Calculated properties

La3In5TaO14 (P321); DFT (r2SCAN); mean atomic volume: 15.2 Å3/atom
Zn2Si2As3P (C2); DFT (r2SCAN); mean atomic volume: 20.8 Å3/atom
wadsleyite (Mg2SiO4); DFT (r2SCAN); mean atomic volume: 9.6 Å3/atom [measured: volume 9.61 Å³/atom (diffraction)]
Mn12Ge4N3 (#83); DFT (r2SCAN); mean atomic volume: 13.2 Å3/atom
Y2La2BaO7 (#136); hybrid DFT (HSE06); mean atomic volume: 16.4 Å3/atom
BaO3 (P-421m); hybrid DFT (HSE06); mean atomic volume: 14.6 Å3/atom
Al7Fe5Dy (#44); DFT (r2SCAN); mean atomic volume: 14.5 Å3/atom
rock-salt YN (Fm-3m); DFT (r2SCAN); mean atomic volume: 14.7 Å3/atom [measured: volume 14.65 Å³/atom (diffraction)]
Bi8Se3 (R-3m); r2SCAN+rVV10; mean atomic volume: 32.5 Å3/atom
Fe4YB (#191); DFT (r2SCAN); mean atomic volume: 13.1 Å3/atom
Pd2Ti3 (#123); DFT (r2SCAN); mean atomic volume: 15.8 Å3/atom
Sn2La5O12 (#12); DFT (r2SCAN); mean atomic volume: 15.9 Å3/atom
Sc2Cu2In (P4/mbm); r2SCAN+rVV10; mean atomic volume: 17.7 Å3/atom
K5Cs2O2Br3 (#139); r2SCAN+rVV10; mean atomic volume: 31.4 Å3/atom
chalcopyrite AlCuSe2 (#122); DFT (r2SCAN); mean atomic volume: 21.6 Å3/atom [measured: volume 21.54 Å³/atom (diffraction)]
ZrY2N3 (#12); DFT (r2SCAN); mean atomic volume: 13.6 Å3/atom